Computed values

formula & symmetry & system & theory & remark & result & measured \\
\hline
NbWSe$_{2}$Te$_{2}$ & P3m1 & under biaxial strain of +0.5% in the (0001) plane & vdW-DF-cx & - & calculated band gap E$_{g}$ 0.00 eV & - \\
In$_{4}$SiO$_{8}$ & C2/m & at 12 gigapascals & DFT (PBEsol) & doubtful & direction-averaged hole mass m$_{h}$ (harmonic mean) 3.538 m_0 & - \\
AgAlGeSe$_{4}$ & I$\bar{4}$ & - & DFT (PBEsol) & - & lattice parameter a 5.710 angstrom; lattice constant c 10.47 angstrom; mass density 5.094 g/cc; average nearest-neighbour interatomic distance 2.424 angstrom & - \\
Hf$_{5}$Ga$_{3}$ & P6$_{3}$/mcm & - & DFT (PBEsol) & - & cell volume per atom 19.2 Å3/atom & volume 19.48 Å³/atom (diffraction) \\
Ta$_{2}$PdNiSi$_{4}$ & Pm & - & DFT (PBEsol) & - & power reflection coefficient at 589 nm 52.81 %; refractive index at 589 nm 3.750; imaginary part of the refractive index at 589 nm 3.037; refractive index at 193 nm 1.923; imaginary part of the refractive index at 193 nm 2.781 & - \\
ordered BaHf$_{0.5}$Zr$_{0.5}$F$_{6}$ & C222 & - & DFT (r2SCAN) & - & cell volume per atom 14.8 Å3/atom & - \\
Si$_{2}$CO$_{6}$ & C2 & - & DFT (PBEsol) & - & lowest zone-centre optic mode frequency (negative when imaginary) 128.0 cm-1; mean electronic dielectric constant ε$_{∞}$ 2.792; isotropically averaged refractive index n(λ → ∞) 1.671 & - \\
ScAl2GaN4 & Cmmm & - & DFT (r2SCAN) & - & direction-averaged hole mass m$_{h}$ (harmonic mean) 0.601 m_0 & - \\
Fe5BGe2 & I4/mcm & on the lattice of Fe5BSi2 & DFT (PBEsol) & - & calculated band gap E$_{g}$ 0.00 eV & - \\
Ba2Ni4In3Ga & P-4m2 & - & PET-OMat-S (machine-learned potential) & - & E$_{form}$ -0.18 eV atom⁻¹ & - \\
Cs$_{2}$CuBrCl$_{6}$ & I4/mmm & strained +4.5% in shear between [001] and [100] & CAM-B3LYP & - & calculated band gap E$_{g}$ 4.18 eV & - \\
Rb$_{5}$AgAs$_{2}$ & R$\bar{3}$m & - & DFT (r2SCAN) & - & cell volume per atom 36.3 Å3/atom & - \\
MoRuCoAl & Pmmm & - & PET-OMat-S (machine-learned potential) & without LO-TO splitting & ω$_{max}$(Γ) 353 cm-1 & - \\
Sr$_{2}$RuSe$_{4}$ & I4/mmm & - & MACE-MPA-0 (machine-learned potential) & - & E$_{form}$ -1.03 eV atom⁻¹ & - \\
Nb$_{4}$MgC$_{2}$As & P$\bar{6}$m2 & - & BEEF-vdW & - & E$_{form}$ -0.49 eV atom⁻¹ & - \\
V2CoNiSi2 & P-4m2 & +1% biaxial strain in the (001) plane, other dimensions held & mBEEF & doubtful & spin polarization ratio near the Fermi energy 92.31 % & - \\
PtCuO$_{2}$ & P2/m & - & DFT (PBEsol) & - & B$_{0}$ 166 GPa & - \\
RbSnTe$_{2}$ & I4/mcm & - & DFT (r2SCAN) & - & cell volume per atom 37.7 Å3/atom & - \\
Ag2Ga2STe3 & Pm & P1 order with 50% unlike pairs & PET-OMAD-S (machine-learned potential) & - & cell volume per atom 28.1 Å3/atom & - \\
CuMoO$_{4}$-III & - & - & DFT (r2SCAN) & - & lattice parameter a 4.733 angstrom; length of lattice vector b 4.867 angstrom; lattice constant c 5.861 angstrom; mass density 5.568 g/cc; average nearest-neighbour interatomic distance 1.838 angstrom; minimum first-shell coordination distance d$_{min}$ of Cu 1.938 angstrom & a = 4.737, b = 4.872, c = 5.864 Å (crystal structure determination, on the paper's own axes) \\
CoPtBr$_{6}$ & C2/m & AFM stacking of FM (110) layers & r²SCAN+rVV10 & - & mass density 5.436 g/cc; average nearest-neighbour interatomic distance 2.493 angstrom & - \\
TbPtC$_{2}$ & Amm2 & uniaxially strained by -2% along [100] & DFT (PBEsol) & - & lattice parameter a 3.521 angstrom; length of lattice vector b 4.711 angstrom; lattice constant c 6.433 angstrom; mass density 11.77 g/cc; average nearest-neighbour interatomic distance 1.879 angstrom; minimum first-shell coordination distance d$_{min}$ of C 1.375 angstrom & - \\
ReB3 & R-3m & - & TM & - & density of states N(E) averaged over approximately E$_{F}$ ± 0.2 eV 0.321 states/eV per atom & - \\
LiNbIrAl & P-42m & +0.8% biaxial strain in the (100) plane & r²SCAN+SOC & - & density of states N(E) averaged over approximately E$_{F}$ ± 0.4 eV 0.197 states/eV per atom & - \\
BaNiS2O8 & R-3 & on the lattice of BaNiSe2O8 & MS0 & - & max. atomic spin moment m$_{s}$ 1.782 μB & - \\
LiLa2AgO2S2 & P-4m2 & - & DFT (PBEsol) & - & E$_{form}$ -2.32 eV atom⁻¹ & - \\
ordered Hf$_{1.5}$Ti$_{0.5}$N & Amm2 & - & HSEsol & - & calculated band gap E$_{g}$ 0.00 eV & - \\
HfSnO$_{4}$ & Pnc2 & - & DFT (PBEsol) & - & cell volume per atom 12.0 Å3/atom & - \\
Pb$_{3}$F$_{4}$Br$_{2}$ & P$\bar{3}$m1 & - & DFT (r2SCAN) & - & conduction-band effective mass 0.72 m_0 & - \\
VCrGaC & P$\bar{3}$m1 & - & MACE-MPA-0 (machine-learned potential) & - & isotropic shear modulus μ (Hill approximation) 85.74 GPa; aggregate Young's modulus Y (VRH) 219.4 GPa; second-order elastic constant C$_{11}$ 300.2 GPa; second-order elastic constant C$_{12}$ 104.5 GPa; second-order elastic constant C$_{13}$ 114.5 GPa; second-order elastic constant C$_{33}$ 233.3 GPa & - \\
Ba2NiPtS6 & P3m1 & - & PET-OMAD-S (machine-learned potential) & without LO-TO splitting & ω$_{max}$(Γ) 344 cm-1 & - \\
Ti & R$\bar{3}$m & uniaxially strained by -1.6% along [1$\bar{1}$00] & PET-OMAD-S (machine-learned potential) & - & cell volume per atom 16.7 Å3/atom & unstrained Ti (P63/mmc): volume 17.64 Å³/atom (diffraction) \\